First-principles data

A15 Mo₃Si (Pm3̄n); LAK; bulk modulus 246 GPa
CrOCl (Pmmn); SCAN, Reuss's bound, as under hydrostatic pressure; bulk modulus 15 GPa; vs experimental value: bulk modulus 29 GPa (orthorhombic FeOCl-type layered ambient phase, single crystal, single-crystal x-ray diffraction in diamond anvil cell)
In₂MgS₄ (Imma); PET-MAD, Reuss's bound at 300 K, on a structure that the potential relaxed and DFT didn't; bulk modulus 70 GPa
CaRbF₃ (Pm3̄m); HSEsol; bulk modulus 55 GPa; vs experimental value: bulk modulus 50 GPa (295 K, high-pressure neutron powder diffraction)
B1 PbSe; optB88-vdW; bulk modulus 50 GPa; vs experimental value: bulk modulus 47.9 GPa (rock salt, 298 K, high-pressure neutron powder diffraction)
TbN (Fm-3m); PBEsol; bulk modulus 173 GPa; vs experimental value: bulk modulus 176 GPa (high-pressure X-ray powder diffraction to 43 GPa)
cubic perovskite NiKF₃; rev-vdW-DF2; bulk modulus 83 GPa; vs experimental value: bulk modulus 85.07 GPa (perovskite, 298 K, adiabatic, ultrasonic pulse)
theta-Al₂Cu (I4/mcm); PBEsol; bulk modulus 110 GPa; vs experimental value: bulk modulus 117 GPa (powder, equation of state fit)
Ti₅Si₃ (P6₃/mcm); MS2; bulk modulus 151 GPa; vs experimental value: bulk modulus 140 GPa (single crystal, Hill average of elastic constants measured by resonance)
SrN₂O₆ (Pa3̄); LDA; bulk modulus 46 GPa; vs experimental value: bulk modulus 33.66 GPa (293 K, from ultrasonic elastic constants)
wurtzite InN (P6₃mc), structure from r2SCAN relaxation; AFQMC, under hydrostatic pressure (remark: in a supercell of 12 atoms, carried to the infinite crystal by the RPA); bulk modulus 144 GPa; vs experimental value: bulk modulus 139 GPa (wurtzite, X-ray)
gamma′-AlNi₃ (Pm3̄m); PBE0; bulk modulus 186 GPa; vs experimental value: bulk modulus 174 GPa
PdH (Fm-3m); r2SCAN; bulk modulus 187 GPa; vs experimental value: bulk modulus 130 GPa (298 K, DAC XRD compression)
TlSe-type InTlSe₂; PET-OMAD, Reuss's bound at 300 K, on a structure that the potential relaxed and DFT didn't; bulk modulus 22 GPa
antifluorite Mg₂Si, structure from r2SCAN relaxation; AFQMC, under hydrostatic pressure (remark: in a supercell of 12 atoms, carried to the infinite crystal by the RPA); bulk modulus 57 GPa; vs experimental value: bulk modulus 55 GPa
Os₄CeP₁₂ (Im3̄); PBE+D3; bulk modulus 191 GPa; vs experimental value: bulk modulus 150 GPa (filled skutterudite, LaFe4P12 type, x-ray diffraction)
CuAl2-type NiZr₂; revPBE+D3; bulk modulus 130 GPa; vs experimental value: bulk modulus 119 GPa (CuAl2 (C16) type, extrapolated to 0 K)
Ge-I; LDA; bulk modulus 72 GPa; vs experimental value: bulk modulus 77.2 GPa (diamond, 298 K)
alpha-SnSe; rev-vdW-DF2; bulk modulus 30 GPa; vs experimental value: bulk modulus 31 GPa (isothermal)
hcp Ru (P6₃/mmc); BEEF-vdW; bulk modulus 296 GPa; vs experimental value: bulk modulus 320.8 GPa (300 K)
otavite (CdCO₃); revPBE+D3; bulk modulus 96 GPa; vs experimental value: bulk modulus 97 GPa (calcite structure, powder, 300 K, high-pressure energy-dispersive XRD)
B2 FeTi; r2SCAN+D4; bulk modulus 209 GPa
1T-TiSe₂; HSEsol, Reuss's bound, as under hydrostatic pressure; bulk modulus 23 GPa
diopside (MgCaSi₂O₆) (C2/c); LAK, Reuss's bound, as under hydrostatic pressure; bulk modulus 117 GPa; vs experimental value: bulk modulus 104.1 GPa (monoclinic clinopyroxene, single crystal, 300 K, single-crystal XRD in diamond anvil cell)
rutile GeO₂; PBEsol; bulk modulus 229 GPa; vs experimental value: bulk modulus 259 GPa (tetragonal)
rock-salt ZrC (Fm-3m); vdW-DF2; bulk modulus 199 GPa; vs experimental value: bulk modulus 223.1 GPa (rock salt, single crystal, from stiffness constants)
rock-salt NaF (Fm-3m); rev-vdW-DF2; bulk modulus 48 GPa; vs experimental value: bulk modulus 46.5 GPa (ultrasonic)
Ca2MgSi2O7 (P-421m); vdW-DF2; bulk modulus 88 GPa; vs experimental value: bulk modulus 93.5 GPa (powder, synchrotron X-ray diffraction)
C11b MoSi₂; vdW-DF2; bulk modulus 161 GPa; vs experimental value: bulk modulus 210 GPa
awaruite (Ni₃Fe); rVV10; bulk modulus 195 GPa
wolframite-type WMgO₄ (P2/c); PET-OMAD, Reuss's bound at 300 K, on a structure that the potential relaxed and DFT didn't; bulk modulus 133 GPa; vs experimental value: bulk modulus 160 GPa (wolframite, powder, high-pressure x-ray diffraction)
B1 BaO; HSEsol; bulk modulus 82 GPa; vs experimental value: bulk modulus 66.2 GPa (halite, isothermal)